Ni3Sn4 (space group C2/m) was studied in r2SCANh, where its lattice constant a equals 12.138 angstrom, its unit-cell parameter b equals 4.012 angstrom, its c equals 5.213 angstrom and its angle β between lattice vectors a and c equals 105.15 deg. In experiments on it, a = 12.214, b = 4.06, c = 5.219 Å (diffraction, on the paper's own axes).